AlSeCl7 (P1): calculated and measured properties

Volume
- calculated, rev-vdW-DF2: 26.29 Å³/atom
- calculated, r2SCAN+rVV10: 26.42 Å³/atom
- calculated, MACE-MPA-0+D3(BJ) (machine-learned potential): 28.5 Å³/atom
- calculated, rVV10: 26.44 Å³/atom
- calculated, r2SCAN+D3(BJ): 26.52 Å³/atom
- calculated, PET-MAD-S 1.6+D3(BJ) (machine-learned potential): 26.76 Å³/atom
- measured: 28.02 Å³/atom (diffraction)